α-BiFeO₃ by rSCAN → largest spin moment on one atom 3.935 μB [expt.: ordered moment 3.8 μB (for Fe, approximate)]
SrMgSe2 (R-3m), -1.5% biaxial strain in the (0001) plane by DFT-PBEsol → volume 24.3 Å³/atom
LiF (lithium fluoride), uniaxially strained by +1.6% along [001] by DFT-PBEsol (remark: without LO-TO splitting) → highest zone-center phonon 319 cm-1 [expt.: unstrained LiF (Fm-3m): highest zone-centre phonon 305.2 cm⁻¹]
monoclinic Zr₂NbN₃ (zirconium niobium nitride) (C2/c) by DFT-PBE → density of states within about 0.4 eV of the Fermi level 0.362 states/eV per atom, energy relative to the Immm order -1.997 meV/atom